We ran GGA-PBEsol on CsRb2PO4 (I-42m, #121) and found that its volume is 20.1 Å³/atom.
We ran GGA-PBEsol on Cs2InCl5 (P4/mmm) (-0.5% uniaxial strain along [100]) and found that its volume is 34.7 Å³/atom.
When Ta3W3Mo2 (Immm, #71) (-2.4% uniaxial strain along [001]) is calculated with PET-OMat-S (machine-learned potential), the volume is 16.6 Å³/atom.
Experiment gives TaSe2 (P63/mmc) a volume of 21.58 Å³/atom (diffraction). We ran r2SCAN+D3(BJ) on TaSe2 (P-6m2) and found that its volume is 22.1 Å³/atom.
We ran r²SCAN on MgHg4S2Se3 (R3m, #160) and found that its volume is 27.5 Å³/atom.
We ran EAM (force field) on Ti4W5 (P-3m1, #164) (-1% biaxial strain in the (10-10) plane) and found that its volume is 16.4 Å³/atom.
When Ba5Ga (P4/mmm, #123) is calculated with optPBE-vdW, the volume is 52.0 Å³/atom.
In the lab, FeB (Pnma) shows a volume of 8.23 Å³/atom (300 K, diffraction). When iron monoboride (P-6m2, #187) is calculated with HSE12s, the volume is 7.7 Å³/atom.
When Ca3OTe2 (P-3m1, #164) is calculated with HSE06, the volume is 25.3 Å³/atom.
When NiW (Pm-3m, #221) is calculated with GGA-PBEsol, the volume is 13.0 Å³/atom.
In the lab, U2RuGa8 (P4/mmm) shows a volume of 18.53 Å³/atom (diffraction). When U2RuGa8 (P4/mmm) is calculated with r²SCAN (remark: not the ground state; doubtful), the volume is 18.6 Å³/atom.
We ran PET-OMAD-S (machine-learned potential) on B2NSb (R3m) and found that its volume is 11.7 Å³/atom.
When PbTi2HfO6 (Fm-3m, #225) (at 8 GPa) is calculated with GGA-PBEsol, the volume is 11.1 Å³/atom.
When AuGaSnSe4 (I-4, #82) is calculated with GGA-PBEsol, the volume is 25.6 Å³/atom.
When Nb4W2PtCu (R-3m, #166) is calculated with r²SCAN, the volume is 16.5 Å³/atom.
We ran PET-OMat-S (machine-learned potential) on ordered W0.8Mo0.2N (P-6m2, #187) (-0.5% biaxial strain in the (11-20) plane) and found that its volume is 10.3 Å³/atom.